compound  space group  system  theory  remark  result  measured
In2Al2N3P  Pmm2  Pb substituting for Al (next to 2 N), 1 in 8  PBEsol  -  energy of substitution 3.0 eV  -
ZnCaRbCsBr$_{6}$  No. 216  -  PBEsol+U  doubtful  reciprocal of the direction-averaged inverse hole effective mass 1.217 m_0  -
(001) Mn$_{2}$SiGe surface  No. 4  film thickness 9.2 Å  r2SCAN  doubtful: it includes the strain energy of another functional's geometry  surface energy per unit area 1.6 J/m2  -
(11$\bar{2}$0) Al$_{4}$GaP$_{5}$ surface  No. 160  film thickness 7.7 Å  PBEsol+D3  doubtful: it includes the strain energy of another functional's geometry  surface energy per unit area 1.2 J/m2  -
W$_{2}$Ti  No. 12  -  r2SCAN  -  calculated band-gap energy 0.0 eV  -
(110) CrB$_{4}$ surface  No. 71  film thickness 7.3 Å  PBEsol  doubtful  surface energy per unit area 2.7 J/m2  -
(100) B27 TiSi surface  -  film thickness 6.5 Å  PBE  doubtful: it includes the strain energy of another functional's geometry  surface energy per unit area 2.3 J/m2  -
CsSbP$_{2}$O$_{8}$  No. 147  neutral phosphorus vacancy (V$_{\mathrm{P}}$), 36-atom simulation cell, with respect to the elemental phases  SevenNet-l3i5 (machine-learned potential)  -  formation energy E$_{f}$ 10.9 eV  -
(100) Cd$_{5}$S$_{4}$Se surface  No. 44  film thickness 6.2 Å  PET-MAD-S 1.6 (machine-learned potential)  -  surface energy per unit area 0.5 J/m2  -
MnLaSi$_{2}$  No. 63  neutral silicon vacancy (V$_{\mathrm{Si}}$) (3-fold site), 32-atom simulation cell, with respect to the elemental phases  LAK  doubtful: it includes the strain energy of another functional's geometry  formation energy E$_{f}$ 0.3 eV  -
diamond cubic Si  Fd-3m  (111) surface, 9.5 Å film, hydrogen-capped  HSE06  -  calculated lowest direct bandgap 2.530 eV  bulk Si (Fd-3m): smallest direct gap = 3.5 eV (single crystal, approximate)
NbTaHf$_{2}$Te$_{8}$  No. 12  -  LDA  -  DOS within ~0.4 eV of E$_{F}$ 0.541 states/eV per atom  -
ZnSiO$_{3}$  No. 12  -  MACE-MPA-0 (machine-learned potential)  -  Hill shear modulus 53.57 GPa; isotropic Young's modulus in the Voigt–Reuss–Hill (VRH) scheme 145.1 GPa  -
MgSiN2  P3m1  (11-20) surface, 9.3 Å film  HSE06@PBE  -  calculated lowest direct bandgap 3.052 eV  MgSiN2 (Pna21): smallest direct gap = 6.35 eV (film, optical transmittance)
(110) InCuRuCr surface  No. 99  film thickness 9.1 Å  PBEsol  not the ground state; doubtful: the cells may differ in a second way, such as a distortion that only some of them made, so their differences needn't come from the stated change  mean NN distance 2.483 Å; film thickness (nucleus to nucleus) 7.716 Å; smallest interatomic separation 2.254 Å  -
Ti2Cl3Br3  R3  -  PBE+D3(BJ)  -  DOS within ~0.2 eV of E$_{F}$ 0.708 states/eV per atom; spin polarization near E$_{F}$ 99.99 %; highest spin moment of any atom 0.771 μ_B  -